crystal	space group	case	experiment	theory	atomic volume [A^3/atom]
ZrAuCuSn	F-43m	-	-	PBEsol	18.1
Sb<sub>2</sub>CrO<sub>2</sub>Se<sub>3</sub>	I4/mmm	-	-	r²SCAN	17.9
A15 V3Ir	Pm-3n	+3.6% biaxial strain in the (111) plane	unstrained V3Ir (Pm-3n): volume = 13.70 Å³/atom (diffraction)	HSE06	13.8
W<sub>2</sub>Nb<sub>2</sub>Ge<sub>3</sub>Si<sub>5</sub>	P4mm	-	-	SevenNet-l3i5 (machine-learned potential)	14.7
Cu3AsSe4	I-42m	-	-	TM	21.0
RbInC2O6	R-3	-	-	r²SCAN	14.1
Sc6BiSb2S3	C2/m	-	-	PBEsol	20.7
Cu3VS4	P-43m	-	volume = 19.59 Å³/atom (diffraction)	SevenNet-l3i5 (machine-learned potential)	17.8
TiPdS<sub>2</sub>	P-6m2	-	-	PET-OMat-S (machine-learned potential)	18.0
BaAg2Sn	R-3m	-	-	MS-PBEl	28.8
Cd<sub>7</sub>S<sub>4</sub>Te<sub>3</sub>	Imm2	-	-	HSE06	29.4
Pb<sub>3</sub>Sn<sub>2</sub>Se<sub>5</sub>	R-3m	-	-	HSE06	28.5
CaHfO3	R-3	-	-	PET-MAD-S 1.6 (machine-learned potential)	13.5
Mo<sub>2</sub>Si<sub>3</sub>C<sub>5</sub>	R3m	-1.5% uniaxial strain along [0001]	-	vdW-DF3-opt1	11.3
RuNi<sub>2</sub>Cu	P-6m2	-	-	r²SCAN	11.6
CaMgS2O8	R-3	-	-	PET-MAD-S 1.6+D3(BJ) (machine-learned potential)	10.9
Au<sub>2</sub>MgSiS<sub>4</sub>	Pmn2<sub>1</sub>	-	-	r²SCAN	21.9
ScAuGe	F-43m	+0.8% uniaxial strain along [111]	unstrained ScAuGe (P63mc): volume = 18.34 Å³/atom (diffraction)	PET-OMAD-S (machine-learned potential)	19.9
ScTiAl<sub>4</sub>	F-43m	-	-	LAK	17.0
Sr<sub>2</sub>NiCuSb<sub>2</sub>	P-6m2	+2.4% biaxial strain in the (0001) plane	-	r²SCAN	26.5
MgTaIr2	Pmmm	-	-	HSE06	15.5
NbRuMo	P3m1	-	-	SevenNet-l3i5 (machine-learned potential)	16.0
Ta<sub>3</sub>Mn<sub>2</sub>Fe	P4/mmm	-	-	r²SCAN	14.2
ZrTiAs	I4/mmm	-	-	HSE06	17.5